Simulation summary

At the DFT (PBEsol) level, In₂GaAs₃ [I-4m2] shows a volume of 26 Å³ per atom. According to r2SCAN+D3(BJ), A7 P [R-3m] has a volume of 15 Å³ per atom. When P (Cmce) is measured, the volume is 19.03 Å³/atom (293 K, diffraction). According to DFT (LDA), Ge3HfSi2N8 [C2] has a volume of 11 Å³ per atom. According to r2SCAN+D3(BJ), Sn2PtSSe5 [Cm] has a volume of 25 Å³ per atom. At the SevenNet-l3i5 (machine-learned potential) level, Cs₆Cu₂SO [P-3m1] shows a volume of 49 Å³ per atom. According to DFT (PBE), rock-salt PbTe has a volume of 35 Å³ per atom. As measured, it has a volume of 33.36 Å³/atom (120 K, diffraction). According to DFT (PBE), MnP-type CrP [Pnma] has a volume of 12 Å³ per atom. Measurements on it find a volume of 12.47 Å³/atom (diffraction). According to CHGNet 0.3.0 (machine-learned potential), TaNbO₅ [Pmn2₁] has a volume of 14 Å³ per atom.